Within evGW0, orthorhombic BeSiN<sub>2</sub> is found to have a calculated E<sub>gap</sub> of 7.59 eV.
crednerite (CuMnO<sub>2</sub>) was studied in DFT-r2SCAN, where its average volume per atom equals 11.3 Å^3/atom. When it is measured, the volume is 11.38 Å³/atom (diffraction).
tetragonal RbNa<sub>5</sub>O<sub>3</sub> [I-4m2] was studied in DFT-r2SCAN, where its total magnetic moment per atom equals 0.00 μ_B/atom.
Within DFT-PBE, tetragonal LiBS<sub>2</sub> [I-42d] is found to have a total magnetic moment per atom of 0.00 μ_B/atom.